Hf2Si (P-62m)
functional: r2SCAN
lattice parameter a: 7.262 angstrom
c-axis length: 3.717 angstrom
calculated density: 11.30 g cm⁻³
average nearest-neighbor distance ⟨dNN⟩: 2.740 angstrom
average distance d_avg from Hf to the 11 nearest atoms: 3.009 angstrom
measured: Hf2Si (tetragonal, I4/mcm): density 11.7 g/cm³ (calculated from lattice constants)

Ag4SnSb (P4/mmm)
functional: PBEsol
lattice parameter a: 3.700 angstrom
c-axis length: 8.557 angstrom
calculated density: 9.526 g cm⁻³
average nearest-neighbor distance ⟨dNN⟩: 2.836 angstrom
minimum atomic pair distance r_min: 2.828 angstrom

MgNiAu6 (P4/mmm), Ca substituting for Mg, 1 in 4
functional: r2SCAN
lattice parameter a: 5.820 angstrom
c-axis length: 3.965 angstrom
average distance from the impurity site to the 12 nearest atoms: 2.959 angstrom
relative change in volume per atom: 1.687 %

MgLa2PtO6 (P21/c)
functional: HSE06
lattice parameter a: 5.560 angstrom
b lattice parameter: 5.652 angstrom
c-axis length: 9.657 angstrom
calculated density: 7.943 g cm⁻³
average nearest-neighbor distance ⟨dNN⟩: 2.092 angstrom
lattice parameter β (conventional cell): 125.2 °
measured: a = 5.592, b = 5.628 Å (diffraction, on the paper's own axes)

PdNi3Ga3Al (R3)
functional: r2SCAN
lattice parameter a: 6.593 angstrom
c-axis length: 8.180 angstrom

Mg2Nb2O7 (C2/m)
functional: HSE06
lattice parameter a: 6.561 angstrom
b lattice parameter: 8.766 angstrom
c-axis length: 5.272 angstrom
calculated density: 3.881 g cm⁻³
average nearest-neighbor distance ⟨dNN⟩: 1.879 angstrom
lattice parameter β (conventional cell): 102.1 °

ordered TiNiCuIn0.5Al0.5 (P-4m2)
functional: r2SCAN
lattice parameter a: 4.237 angstrom
c-axis length: 6.075 angstrom

CdHg2SeTe2 (I-4m2), substitutional Cl on the Te site (Cl_Te), 1 in every 10 substituted
functional: r2SCAN
lattice parameter a: 4.558 angstrom
c-axis length: 19.39 angstrom
average distance from the impurity site to the 4 nearest atoms: 3.048 angstrom
relative change in volume per atom: 0.492 %